First-principles data

Q: What does HSE12+SOC give for the lithium magnesium aluminum selenide LiMg2AlSe4 (space group No. 82)?
A: The computed minimum direct energy gap is 3.855 eV, the directionally averaged hole effective mass (harmonic mean) is 0.658 m_e, the isotropic shear modulus μ (Hill approximation) is 19.20 GPa, the Young's modulus E in the Hill approximation is 50.55 GPa, the stiffness matrix element C11 is 61.88 GPa and the stiffness matrix element C12 is 39.24 GPa.

Q: What does HSE06 give for wurtzite CdTe (space group No. 186)?
A: The computed minimum direct energy gap is 1.541 eV and the directionally averaged hole effective mass (harmonic mean) is 0.271 m_e.
As measured, CdTe (F-43m) has a hole mass of 0.63 m_e. As measured, CdTe (P63mc) has a band gap of 1.47 eV (film, UV-Vis absorption).

Task: estimate the HSE06+D3(BJ) result for As2STe2 (space group No. 10) (on the lattice of Sb2STe2).
Answer: computed minimum direct energy gap 0.713 eV

Q: What does revTPSS give for Sr2Ag2Bi2Se3S3 (space group Pm)?
A: The computed minimum direct energy gap is 1.034 eV.

Q: What does PBEsol give for NaNbSe2 (space group P-6m2)?
A: The computed minimum direct energy gap is 1.301 eV.

Q: What does QSGW give for FOP (space group No. 4)?
A: The computed minimum direct energy gap is 8.015 eV.

Q: What does r2SCAN give for wolframite-type InO4V (+0.8% biaxial strain in the (001) plane)?
A: The computed minimum direct energy gap is 1.984 eV.

Q: What does HSE06 give for NaRa2ReO6 (space group Fm-3m)?
A: The computed minimum direct energy gap is 3.267 eV.

Q: What does rVV10 give for H4Hf4I4SeTe3 (space group No. 160)?
A: The computed minimum direct energy gap is 1.825 eV.

Q: What does r2SCAN give for Ga5N3O3 (space group No. 25)?
A: The computed minimum direct energy gap is 2.107 eV.

Q: What does HSE06+D3(BJ) give for C26H28N4O2 (space group P21/c) (at 0.5 GPa) (remark: doubtful: the cell isn't fully relaxed)?
A: The computed minimum direct energy gap is 2.772 eV.

Task: estimate the HSE06 result for the tungsten oxide WO3 (space group No. 182).
Answer: computed minimum direct energy gap 2.514 eV and median optical transition energy 5.328 eV
Experimentally, WO3 (P21/c) has a smallest direct gap of 3.5 eV (direct optical gap, photoelectrochemical).